Within r²SCANh, CsBi₃Se₅ in Pnma, no. 62 is found to have a cell volume per atom of 33.2 Å3/atom. Experimentally, CsBi3Se5 (Pnma) has a volume of 32.86 Å³/atom (293 K, diffraction).